La$_5$Ge$_3$ (P6$_3$/mcm); BEEF-vdW; La spin magnetic moment m$_s$: 0.00 μ_B
wurtzite cadmium selenide (P6$_3$mc); RPBE; E$_{form}$: -0.6 eV atom⁻¹; vs experiment: formation enthalpy -32.6 kcal/mol (300 K)
Ag$_2$Nb(S$_2$)(P$_2$S$_6$) (Pnma); optB86b-vdW; computed VBM–CBM gap: 1.5 eV
gadolinium calcium oxoborate (Ca$_4$GdO(BO$_3$)$_3$) (Cm); DFT (PBE); bulk elastic modulus: 96 GPa
LiTi$_2$O$_4$ spinel; RPBE; volume: 11 Å³/atom; vs experiment: volume 10.55 Å³/atom (diffraction)
Cs$_2$PdSe$_8$ (I4$_1$/acd); DFT-LDA; volume: 30 Å³/atom
zinc-blende boron phosphide (F-43m); r²SCAN0; volume: 12 Å³/atom; vs experiment: volume 11.77 Å³/atom (diffraction)
C15 GdPt$_2$; BEEF-vdW; lattice parameter a: 7.781 Å; vs experiment: a = 7.577 Å (C15 Cu2Mg type)
TaCl5 (C2/m); LAK; lattice parameter a: 18.317 Å; unit-cell edge length b: 17.906 Å; unit cell dimension c: 5.850 Å; unit cell parameter beta: 90.76 deg
PbBrF (P4/nmm); r²SCAN+D3, Reuss's bound, as under hydrostatic pressure; bulk elastic modulus: 43 GPa
pyrite-type ruthenium oxide; BEEF-vdW; net spin moment: 0.0 Bohr magnetons per atom
europium(II) tungstate (EuWO$_4$) (I4$_1$/a); HSE06+D3 (remark: D3 may have made this false); net spin moment: 1.2 Bohr magnetons per atom
lacunar spinel AlV$_4$S$_8$ (F-43m); BEEF-vdW; lattice parameter a: 9.755 Å; vs experiment: a = 9.656 Å (X-ray powder diffraction)
OsSb2 (Pnnm); SCAN; volume: 21 Å³/atom; vs experiment: volume 21.24 Å³/atom (298 K, diffraction)
cadmium telluride (CdTe); r²SCAN+rVV10; bulk elastic modulus: 42 GPa; vs experiment: bulk modulus 42.4 GPa
Cs$_2$HgSn$_3$S$_8$ (P2$_1$2$_1$2$_1$); HSE06, corrected for spin-orbit coupling; computed direct gap E$_g$^dir: 2.91 eV; vs experiment: band gap 2.72 eV (orthorhombic)
Tl$_2$Cu$_2$SnS$_4$ (Ibam), geometry optimized with r2SCAN; r²SCAN with spin-orbit coupling; computed VBM–CBM gap: 0.3 eV; vs experiment: band gap 1.4 eV (powder)
alpha-Zn3P2 (P42/nmc), on the r2SCAN structure; G0W0 from HSE06; computed VBM–CBM gap: 1.4 eV; vs experiment: band gap 1.5 eV (tetragonal, direct)
orthorhombic perovskite silver niobium oxide (Pbcm); MS2; lattice parameter a: 5.561 Å; unit-cell edge length b: 5.630 Å; unit cell dimension c: 15.541 Å; vs experiment: a = 5.547, b = 5.604, c = 15.642 Å (polycrystal, 295 K, on the paper's own axes)
α-cobalt(II) orthosilicate; PBE+U; longitudinal acoustic velocity (v$_L$): 6.59 km s⁻¹; transverse speed of sound: 3.36 km s⁻¹; θ$_D$: 500 K; vs experiment: longitudinal speed of sound 7 km/s (300 K, isotropic average from elastic moduli), transverse speed of sound 3.63 km/s (olivine, 298 K, Hill average from measured single-crystal elastic constants, resonance), Debye temperature 551 K (300 K, from elastic constants)
hexagonal phosphorus(V) oxide, lattice parameters and atomic positions from r2SCAN+rVV10; RPA; cohesion energy: 4.76 eV atom⁻¹; vs experiment: cohesive energy 4.9512 eV per atom (hexagonal, 0 K)
FeCr2O4 (Fd-3m); HSE06+D3 (remark: D3 may have made this false); second-order elastic constant C$_{33}$: 266 GPa; second-order elastic constant C$_{44}$: 90.5 GPa; second-order elastic constant C$_{66}$: 90.5 GPa; vs experiment: C44 116.7 GPa (chromite, single crystal, 298 K)
CsCl-type cobalt aluminide; B3LYP; bulk elastic modulus: 129 GPa; vs experiment: bulk modulus 162 GPa (CsCl type)
fcc Ca (Fm-3m); rVV10; lattice parameter a: 5.453 Å; vs experiment: a = 5.56 Å (fcc, X-ray diffraction)
HgCr2Se4 (Fd-3m); DFT (PBEsol); longitudinal acoustic velocity (v$_L$): 4.00 km s⁻¹; transverse speed of sound: 1.91 km s⁻¹; θ$_D$: 227 K; vs experiment: Debye temperature 540 K (spinel, high temperature range)
rhombohedral bismuth(III) telluride; HSEsol; lattice parameter a: 4.351 Å; unit cell dimension c: 30.964 Å; vs experiment: a = 4.383, c = 30.487 Å (hexagonal)
6H-B Ba$_3$NiSb$_2$O$_9$, r2SCAN+U relaxed structure; PBEsol+U (remark: on the structure from r²SCAN+U, of the electrons alone, at long wavelengths); refractive index n: 2.19; optical anisotropy Δn: 0.0507
spinel CdCr2Se4 (Fd-3m); HSEsol; net spin moment: 0.9 Bohr magnetons per atom; vs experiment: net moment 0.857 μB/atom (at a low temperature, by SQUID magnetometry, on a polycrystal)
trigonal LN; vdW-DF-cx; computed VBM–CBM gap: 3.5 eV; vs experiment: band gap 4.0 eV (trigonal)
kesterite CZGSe; PBE+D3; E$_{form}$: -0.3 eV atom⁻¹
Th3P4-type La$_3$Te$_4$; PBE0; volume: 32 Å³/atom; vs experiment: volume 31.79 Å³/atom (diffraction)
rhombohedral sulphur; HSE06+D3; lattice parameter a: 10.610 Å; unit cell dimension c: 4.132 Å; vs experiment: a = 10.818, c = 4.28 Å (rhombohedral, S6 rings, 298 K, X-ray diffraction)